Simulation summary

* Sc5AlN6 in Pmmm: DFT-PBEsol bulk modulus 217 GPa
* Al3InN2As2 in P3m1: PET-OMAD-S (machine-learned potential) lowest optical phonon at the zone centre (negative if imaginary) 39.86 cm⁻¹
* Ti4HfS3Se7 in P3m1, lattice fixed to that of HfSn4S3Se7: rVV10 lowest optical phonon at the zone centre (negative if imaginary) -72.29 cm⁻¹
* W3Ta in Immm, ε_biax = +1% in the (001) plane: mBEEF volume 16.0 Å³ per atom
* Ni2ScSi2 in I4/mmm: DFT-PBEsol lattice constant a 3.773 Å, lattice constant c 9.527 Å, density 5.351 g/cm³, mean distance to the nearest neighbour 2.382 Å [lab value: a = 3.806, c = 9.579 Å (tetragonal)]
* ordered HgSe0.25Te0.75 in P3m1: revPBE0 theoretical smallest direct gap 0.486 eV
* PtRu2Nb in P4/mmm: DFT-PBEsol (remark: without LO-TO splitting) top optical phonon 207 cm⁻¹
* Cu6AgPt in P4/mmm: DFT-PBEsol lowest optical phonon at the zone centre (negative if imaginary) 99.65 cm⁻¹, resistivity from phonons at 300 K (in the basal plane) 2.990 μΩ cm, resistivity from phonons at 300 K (along c) 3.029 μΩ cm, electron-phonon coupling constant λ 0.099, electrons' mean free path at 300 K 39.83 nm
* ZrAu2Zn in P4/mmm: DFT-HSE06 density of states within about 0.2 eV of the Fermi level 0.476 states/eV per atom, mean Fermi velocity 7.316 10⁵ m/s
* MgCN2 in R-3m: DFT-HSE06 theoretical smallest direct gap 5.821 eV
* Fe2BaSe4 in I4/m: SCAN (remark: not the ground state) theoretical band gap 0.00 eV
* ordered AlP0.75Sb0.25 in R3m, +1.2% strain applied along the [0001] axis: DFT-PBEsol (remark: without LO-TO splitting) top optical phonon 428 cm⁻¹
* Al3Ga2InSb6 in P3m1, at p = 4 GPa: DFT-PBEsol theoretical band gap 0.26 eV
* K2ZnSnTe4 in I-42m: DFT-r2SCAN volume 33.8 Å³ per atom
* SrGeP in P4/nmm: MACE-MPA-0 (machine-learned potential) energy of formation -0.67 eV per atom
* VCrIr3Mn3 in P-6m2, -1% uniaxial strain along [11-20]: DFT-r2SCAN density of states within about 0.2 eV of the Fermi level 1.262 states/eV per atom, energy relative to the unstrained cell 1.580 meV/atom, uniaxial stress, positive in tension -4.217 GPa
* GeSi2 in Imma, -1% strain applied along the [010] axis: DFT-PBEsol theoretical band gap 0.30 eV
* ordered Fe3Sn0.5Ge0.5 in P4/mmm, lattice fixed to that of Fe6GaGe: DFT-PBEsol (remark: without LO-TO splitting) top optical phonon 311 cm⁻¹
* zinc-blende ZnSe in F-43m, at 1 GPa: optB88-vdW (remark: without LO-TO splitting) top optical phonon 201 cm⁻¹ [lab value: ZnSe (zinc blende, F-43m) at ambient pressure: highest zone-centre phonon = 205 cm⁻¹ (powder, 300 K, Raman scattering)]
* Co2CdO3 in P3m1: DFT-HSE06 (remark: not the ground state) lowest optical phonon at the zone centre (negative if imaginary) 53.23 cm⁻¹
* IrCu in I41/amd, on the lattice of IrRh: LAK density of states within about 0.2 eV of the Fermi level 0.992 states/eV per atom, mean Fermi velocity 2.718 10⁵ m/s
* AgCuAl2Se4 in I-42m: DFT-r2SCAN mean electron mass 0.16 electron masses
* Ga7InSe6S2 in P3m1: rVV10 lowest optical phonon at the zone centre (negative if imaginary) 12.88 cm⁻¹
* PdYLiSi in F-43m: DFT-PBEsol elastic constant C44 52.49 GPa, Poisson's ratio (Hill average) 0.314, longitudinal speed of sound in a polycrystal 5.255 km/s, transverse speed of sound in a polycrystal 2.736 km/s, elastic Debye temperature 360.1 K
* KC2O2 in C2/m: DFT-PBEsol elastic Debye temperature 218.9 K
* Ag2PdNiO4 in P2/m, ε_biax = -1% in the (001) plane: DFT-HSE06 theoretical band gap 1.00 eV
* VPt in P4/mmm, -2% biaxial strain in the (001) plane: HSE12s+SOC density of states within about 0.2 eV of the Fermi level 0.421 states/eV per atom, mean Fermi velocity 7.023 10⁵ m/s, energy relative to the unstrained cell 21.32 meV/atom, mean in-plane stress, positive in tension -13.46 GPa
* BaHfAs2 in R-3m: rev-vdW-DF2 elastic Debye temperature 262.1 K
* Mg2BaSb2 in C2/c: DFT-r2SCAN density 4.447 g/cm³, mean distance to the nearest neighbour 2.957 Å, lattice constant a 11.63 Å, lattice constant b 8.646 Å, lattice constant c 8.178 Å, β of the conventional cell 128.7 ° [lab value: Mg2BaSb2 (Al2CaSi2 type, P-3m1): density = 4.47 g/cm³ (X-ray density)]
* Sn2Ge3SeTe4 in R3m, -2.4% biaxial strain in the (11-20) plane, other dimensions held: optB88-vdW theoretical band gap 0.20 eV
* ZnFeLa2O6 in R-3, at p = 15 GPa: DFT-PBEsol lowest optical phonon at the zone centre (negative if imaginary) 73.06 cm⁻¹
* HfSnS3Se in Cm: rev-vdW-DF2 volume 23.4 Å³ per atom